First-principles data

At the r2SCAN meta-GGA level, F40Ga8NiSn7 (P1) shows a mean atomic volume of 13.6 A^3/atom.

According to r²SCAN+rVV10, CdI2-type I2Mg has a mean atomic volume of 34.3 A^3/atom. Experimentally, I2Mg (P-3m1) has a volume of 34.18 Å³/atom (150 K, diffraction).

According to DFT (PBEsol), F48In7MgNb8 (R-3) has a mean atomic volume of 20.8 A^3/atom.

At the r2SCAN meta-GGA level, InMo3Te3 (P6_3/m) shows a mean atomic volume of 26.2 A^3/atom.

At the r2SCAN meta-GGA level, LiRh2Ge (Fm-3m) shows a mean atomic volume of 12.6 A^3/atom.

According to DFT (PBEsol), AlC2Zr3 MAX phase has a mean atomic volume of 15.6 A^3/atom.

At the r²SCANh level, MoS32Ti15 (R-3m) shows a mean atomic volume of 19.7 A^3/atom.

At the r²SCANh level, O15SZn8 (R3) shows a mean atomic volume of 10.0 A^3/atom.

At the HSE06 hybrid DFT level, Ga2SbP (I-42d) shows a mean atomic volume of 24.2 A^3/atom.

According to r2SCAN meta-GGA, Ca2O7V2 (C2/m) has a mean atomic volume of 14.7 A^3/atom.

According to r2SCAN meta-GGA, SSe3Ti3 (P6_3/m) has a mean atomic volume of 20.7 A^3/atom.

At the r2SCAN meta-GGA level, Cu2GaAlO4 (P-3m1) shows a mean atomic volume of 10.4 A^3/atom.

At the r²SCANh level, Lu16O16Se7Te (C2/m) shows a mean atomic volume of 16.4 A^3/atom.

At the r²SCAN+rVV10 level, Ba2IrSr (Immm) shows a mean atomic volume of 45.2 A^3/atom.

According to r²SCAN+rVV10, cubic HfO8W2 has a mean atomic volume of 17.4 A^3/atom.

At the r2SCAN meta-GGA level, Ca8Mn3N8 (C2/m) shows a mean atomic volume of 16.1 A^3/atom.